Pb2GeS3 (P3m1), on the lattice of Pb2GeSe3 by DFT-PBEsol -> m$_{h}$* (harmonic average over directions) 0.255 m0
C (Fd-3m) by MS2 (remark: without LO-TO splitting) -> highest Γ-point phonon frequency 1368 1/cm; vs measured: highest zone-centre phonon = 1332 cm⁻¹ (diamond, single crystal, Raman)
trigonal HgMgS$_{2}$ (P3m1), uniaxial strain ε = +2% along [0001] by BLYP -> energy relative to the unstrained structure 2.135 meV/atom, stress along the uniaxial loading direction (positive for tension) 1.284 GPa
trigonal selenium (P3$_{1}$21) by r2SCAN+D3(BJ) -> calculated smallest direct gap 1.279 eV; vs measured: smallest direct gap = 1.95 eV (at an unstated temperature)
Gd2O3 (P6/mmm) by LAK -> largest local magnetic moment (spin contribution) 6.710 μ_B
hexagonal Mn$_{2}$CuCoGe$_{2}$ (P-6m2), uniaxial strain ε = +1.6% along [1-100] by DFT-PBEsol -> calculated VBM–CBM gap 0.00 eV
monoclinic WMoS$_{2}$Se$_{2}$ (Cm) by PBE+D3(BJ) -> calculated smallest direct gap 1.399 eV; vs measured: WMoS2Se2 (alloy, P63/mmc): optical gap = 1.74 eV (nanostructure, UV-Vis absorbance)
trigonal MgZnO$_{2}$ (P3m1) by DFT-PBE -> formation energy from the elements -2.05 eV atom⁻¹
AlGa5N6 (Cm) by GFN1-xTB (tight binding) -> cell volume per atom 12.8 Å^3/atom
trigonal PbAlGeH (P3m1), uniaxial strain ε = -1.5% along [0001] by DFT (LDA) (remark: doubtful) -> electronic DOS in a window of about ±0.2 eV centered on the Fermi energy 0.127 states/eV per atom
Sr2SnRuO6 (No. 87) by DFT (LDA) -> formation energy from the elements -2.37 eV atom⁻¹
CaSn2ZnO4 (P4mm) by AM05 (remark: doubtful: it includes the strain energy of another functional's geometry) -> formation energy from the elements -1.62 eV atom⁻¹